Simulation summary

crystal & symmetry & observed & functional & remark & result \\
\hline
orthorhombic Fe5Ni & Cmmm & - & r²SCAN & - & largest atomic moment 3.03 μB; magnetisation 2.44 T; size of the spin polarisation at Fermi level 48 %; lead of parallel spins over the best other order 101 meV per magnetic atom \\
triclinic Y24Al7MoO48 & P1 & - & r²SCAN & the magnetic order is undecided & largest atomic moment 1.14 μB; magnetisation 0.03 T; lead of parallel spins over the best other order 0.0 meV per magnetic atom \\
monoclinic GdTa3O9 & C2/c & - & r2SCAN+rVV10 & the magnetic order is undecided & largest atomic moment 6.85 μB; magnetisation 0.31 T; lead of parallel spins over the best other order 0.0 meV per magnetic atom \\
tetragonal Ti5FeSb2 & I4/mcm & - & r²SCAN & the magnetic order is undecided & largest atomic moment 2.29 μB; magnetisation 0.21 T; size of the spin polarisation at Fermi level 17 %; lead of parallel spins over the best other order 2 meV per magnetic atom \\
orthorhombic Ti12SnSb3 & Pmmm & - & r²SCAN & - & largest atomic moment 0.73 μB; magnetisation 0.44 T; size of the spin polarisation at Fermi level 24 %; lead of parallel spins over the best other order 29 meV per magnetic atom \\
Ag8In7NbTe8Se8 & C2 & - & r2SCAN+rVV10 & - & largest atomic moment 1.13 μB; magnetisation 0.00 T; lead of parallel spins over the best other order -4 meV per magnetic atom \\
rhombohedral BaRhHf7O16 & R3 & - & r2SCAN0 & - & largest atomic moment 2.28 μB; magnetisation 0.11 T \\
cubic Ge7AsF32 & I-43m & - & optB86b-vdW & the magnetic order is undecided & largest atomic moment 0.15 μB; magnetisation 0.02 T \\
Co2Ni3 & R-3m & Ni0.6Co0.4 (alloy, fcc, Fm-3m): saturation magnetisation 1.16 T & r²SCAN & - & largest atomic moment 1.98 μB; magnetisation 1.29 T; size of the spin polarisation at Fermi level 72 %; lead of parallel spins over the best other order 17 meV per magnetic atom \\
tetragonal K2TcBr4Cl2 & I4/mmm & - & r2SCAN+rVV10 & - & largest atomic moment 2.06 μB; magnetisation 0.00 T; lead of parallel spins over the best other order -15 meV per magnetic atom \\
monoclinic NiNb2O6 & C2/c & - & r2SCAN+U+rVV10 & the magnetic order is undecided & largest atomic moment 1.70 μB; magnetisation 0.18 T; lead of parallel spins over the best other order 0.0 meV per magnetic atom \\
tetragonal EuNi2Sb2 & I4/mmm & - & r2SCAN+rVV10 & - & largest atomic moment 6.83 μB; magnetisation 0.00 T; size of the spin polarisation at Fermi level 0.00 %; lead of parallel spins over the best other order -7 meV per magnetic atom \\
tetragonal In8TcAs7S32 & I-4 & - & r²SCAN & the magnetic order is undecided & largest atomic moment 1.02 μB; magnetisation 0.02 T; lead of parallel spins over the best other order 0.0 meV per magnetic atom \\
rhombohedral Cs4VCl6 & R-3c & - & r2SCAN+rVV10 & the magnetic order is undecided & largest atomic moment 2.50 μB; magnetisation 0.00 T; lead of parallel spins over the best other order 0.0 meV per magnetic atom \\
hexagonal YCo4B & P6/mmm & ordered moment 1.6 μB (powder, for Co, neutron diffraction), saturation moment per atom 0.443 μB & revTPSS & - & largest atomic moment 1.70 μB; magnetisation 0.61 T; size of the spin polarisation at Fermi level 67 %; lead of parallel spins over the best other order 24 meV per magnetic atom \\
triclinic IrOsSb4C6O6F26 & P1 & - & r2SCAN+rVV10 & the magnetic order is undecided & largest atomic moment 0.40 μB; magnetisation 0.02 T; lead of parallel spins over the best other order 0.0 meV per magnetic atom \\
monoclinic Al36(CN)N35 & Cm & - & r²SCAN & the magnetic order is undecided & largest atomic moment 0.34 μB; magnetisation 0.03 T \\
triclinic Lu16Cu15MoO48 & P-1 & - & r2SCAN+U & - & largest atomic moment 0.62 μB; magnetisation 0.01 T; size of the spin polarisation at Fermi level 99 %; lead of parallel spins over the best other order -5 meV per magnetic atom \\
Mg2Co3Si & P63/mmc & - & r²SCAN & - & largest atomic moment 1.64 μB; magnetisation 0.00 T; size of the spin polarisation at Fermi level 0.00 %; lead of parallel spins over the best other order -18 meV per magnetic atom \\
orthorhombic VAs & Cmcm & - & r²SCAN & - & largest atomic moment 1.56 μB; magnetisation 0.00 T; size of the spin polarisation at Fermi level 0.00 %; lead of parallel spins over the best other order -92 meV per magnetic atom \\
monoclinic Ba15MnO4F24 & Cm & - & PBE0 & the magnetic order is undecided & largest atomic moment 4.07 μB; magnetisation 0.06 T \\
tetragonal Co14Pd & P42/mnm & - & r²SCAN & - & largest atomic moment 2.07 μB; magnetisation 1.82 T; size of the spin polarisation at Fermi level 73 %; lead of parallel spins over the best other order 135 meV per magnetic atom \\
monoclinic Na3Co(CO3)(PO4) & P21/m & - & r2SCAN+U & - & largest atomic moment 2.61 μB; magnetisation 0.00 T; lead of parallel spins over the best other order -2 meV per magnetic atom \\
double perovskite Ca2NiWO6 & - & ordered moment 1.94 μB (for Ni, 10 K, neutron powder diffraction) & r²SCAN & - & largest atomic moment 1.64 μB; magnetisation 0.00 T; lead of parallel spins over the best other order -20 meV per magnetic atom \\